Cr3Si4 (I4/mmm), (110) surface, 10.7 Å film by PBEsol → E_surf 2.06 J m⁻²
KTlSe2 (I4/mcm), (100) surface, 12.0 Å film by PBEsol → theoretical E_gap 1.31 eV
Al3InGe4O14 (R-3m) by MACE-MPA-0 (machine-learned potential) → cell volume per atom 9.8 Å^3/atom
Cr2Mn (P-3m1), (0001) surface, 12.2 Å film by vdW-DF3-opt1 (remark: doubtful) → near-Fermi-level density of states (DOS, window half-width ≈ 0.2 eV) 1.358 states/eV per atom
Pd13Ni2 (#2), point defect Pd_Ni (q = 0), 30-atom cell, Ni-rich by PBEsol → formation enthalpy -0.14 eV
PdNi3Se6 (#146), point defect Pd_i (q = 0), 30-atom cell, from the pure elements by r²SCAN → formation enthalpy 0.07 eV
HgB2C8N8 (#164), 2D sheet, 2 layers by LDA → ionization potential 9.74 eV
Ta2CrMn3 (#166) by r²SCAN (remark: doubtful) → formation energy from the elements -0.07 eV per atom
GaAl2PSb2 (Imm2), (100) surface, 10.5 Å film by N12-SX → theoretical direct band gap 1.455 eV
zinc selenide (#136), point defect Sb_Se, 1 in 16 by HSE06 (remark: doubtful: it includes the strain energy of another functional's geometry) → substitutional energy 3.01 eV
SrSc4Zn5, slab cut parallel to the (110) plane, about 7 Å thick (on the ordered crystal's own axes), with Na for the outermost Sr by PBEsol → WF 3.74 eV
Pd5Ni7, slab cut parallel to the (100) plane, about 12 Å thick ({10-12} on the underlying hexagonal axes), with Ge for the outermost Pd by PBEsol → magnetic moment 0.41 μ_B/atom
Ag2SiSe3(100) slab (#36), 6.0 Å film by LDA → electron affinity (EA) 4.32 eV
CoNiCu4(11-20) slab (#156), 6.2 Å film by HSE06 → WF 4.24 eV
Pt3Cu4(001) slab (#139), 12.1 Å film by MEAM (force field) → E_surf 2.05 J m⁻²
Ru3Sn7 (#229), point defect Si_Sn (7-fold site), 1 in 28 by rev-vdW-DF2 (remark: doubtful: it includes the strain energy of another functional's geometry) → substitutional energy 0.13 eV
MgZn3O4 (#63) by LDA (remark: doubtful: it includes the strain energy of another functional's geometry) → formation energy from the elements -1.88 eV per atom
MoNi5 (#216), point defect Ti_Mo, 1 in 4 by PBEsol → substitutional energy -1.73 eV
Zr2NiS4(010) slab (#8), 9.1 Å film by SG4 → ionization potential 4.62 eV
strontium tungstate, slab cut parallel to the (010) plane, about 12 Å thick (on the ordered crystal's own axes) by HISS → electron affinity (EA) 2.56 eV
CdZnS2 (Cm), (010) surface, 5.9 Å film by HISS (remark: doubtful: it includes the strain energy of another functional's geometry) → E_surf 0.50 J m⁻²
Ca2Ta2O7 (C2/m), (110) surface, 10.9 Å film by PBEsol → E_surf 0.80 J m⁻²
cadmium germanium nitride(110) slab (#122), 6.9 Å film by r2SCAN+D3(BJ) → ionization potential 5.68 eV
Cd3ZnS3Te(11-20) slab (#156), 6.2 Å film by HISS → ionization potential 6.44 eV
CaYCu2Ge2(11-20) slab (#164), 4.2 Å film by HISS → WF 3.24 eV
La7Ir3 (#186), point defect Ir_La (q = 0) (site 3 of 3), 40-atom cell, La-rich by r2SCAN+SOC (remark: doubtful: it includes the strain energy of another functional's geometry) → formation enthalpy 2.91 eV
KNa2LaCl6 (#146), point defect Pb_Na (site 1 of 2), 1 in 6 by HSE06 → theoretical widest band gap in the vicinity of the Fermi level 3.352 eV, theoretical occupied-unoccupied gap 1.771 eV, total spin magnetic moment of the cell 1 μ_B, largest on-site spin moment 0.316 μ_B
Zr2Al3 (#43) by LDA (remark: doubtful: it includes the strain energy of another functional's geometry) → formation energy from the elements -0.54 eV per atom; vs measured: formation enthalpy -298 kJ/mol, or -0.6177 eV/atom (orthorhombic Al3Zr2 type (oF40), 298 K, solution calorimetry in liquid Al)
Ta5S8, Mo substituting for Ta (site 1 of 3) in a sheet, 1 in 10 by r²SCAN → WF 5.92 eV
copper mercury iodide (#111), point defect Hg_I (q = 0), 28-atom cell by r2SCAN+D3(BJ)-ATM (remark: doubtful) → theoretical widest band gap in the vicinity of the Fermi level 0.403 eV; vs measured: Cu2HgI4 (I-42m): band gap 1.96 eV (film, optical measurement)
BaMnP2Se8(11-20) slab (#147), 9.1 Å film by PBEsol → E_surf 0.26 J m⁻²
Sc4Cu2GaAl (#166), point defect Zn_Al, 1 in 4 by r²SCAN → substitutional energy 0.20 eV